Zr<sub>2</sub>Pt<sub>2</sub>GaAl (space group P-6m2), under +4.5% shear between [1-100] and [0001] by PBEsol => computed band gap 0.00 eV
Sr<sub>3</sub>AsClBr<sub>2</sub> (space group P4/mmm), +1% (001) biaxial strain, out-of-plane dimension fixed by HSE06 => computed band gap 2.36 eV
C<sub>20</sub>H<sub>17</sub>N<sub>3</sub>O<sub>3</sub> (space group P1), at 1 GPa by r²SCAN+D3(BJ) => volume 8.8 Å³/atom [lab value: C20H17N3O3 (P1) at ambient pressure: volume = 10.45 Å³/atom (293 K, diffraction)]
Ru2FeAl (space group Fm-3m), +0.8% biaxial strain in the (110) plane by r²SCAN (remark: not the ground state) => density of states within about 0.2 eV of the Fermi level 0.710 states/eV per atom, mean Fermi velocity 3.498 10⁵ m/s, spin polarisation near the Fermi level 60.46 %, largest spin moment on one atom 3.060 μB, orbital moment of the most magnetic element 0.064 μB, energy relative to the unstrained cell 2.473 meV/atom
La4IrSeS2 (space group P2/m) by HSE06 => density of states within about 0.2 eV of the Fermi level 0.524 states/eV per atom
Ti2Pt3 (space group Cmcm), +2.4% uniaxial strain along [001] by TASK => density of states within about 0.2 eV of the Fermi level 0.540 states/eV per atom
Au3AlSbBi (space group P21/m) by HSE06 => computed band gap 0.00 eV
Pb<sub>2</sub>ZrSnO<sub>6</sub> (space group Pmm2), ε<sub>biax</sub> = +2% in the (001) plane by WC => volume 14.6 Å³/atom
Cu<sub>5</sub>Zn<sub>4</sub>Ga (space group P4/mmm) by BEEF-vdW => computed band gap 0.00 eV
Ga<sub>4</sub>AlP<sub>5</sub> (space group R3m), +2.4% (0001) biaxial strain, out-of-plane dimension fixed by GFN1-xTB (tight binding) => energy relative to the unstrained cell 12.72 meV/atom, mean in-plane stress, positive in tension 3.602 GPa
C10H8Cl2CuI2N2 (space group P-1) by rVV10 => magnetic moment 0.04 μB/atom
dolomite CaMgC<sub>2</sub>O<sub>6</sub>, under uniaxial strain of +1.6% in the [11-20] direction by PET-OMAD-S (machine-learned potential) => volume 10.7 Å³/atom [lab value: unstrained CaMgC2O6 (R-3): volume = 10.69 Å³/atom (diffraction)]
CeAg₂In (space group P4₂/mmc) by PBEsol => volume 22.0 Å³/atom [lab value: CeAg2In (Fm-3m): volume = 22.45 Å³/atom (diffraction)]
ZnSiSe (space group P3m1), at 1 GPa by r²SCAN => lattice constant a 3.584 Å, lattice constant c 4.905 Å, density 5.247 g/cm³, mean distance to the nearest neighbour 2.583 Å, mean distance from the Zn site to its 6 nearest neighbours 2.662 Å
Ni<sub>5</sub>PdSi<sub>3</sub> (space group Amm2) by HSE06 (remark: doubtful: it includes the strain energy of another functional's geometry) => formation energy -0.58 eV/atom
K2TaAlO6 (space group P4/mmm), P4/mmm order with 33% unlike pairs by r²SCAN (remark: doubtful) => density of states within about 0.4 eV of the Fermi level 0.607 states/eV per atom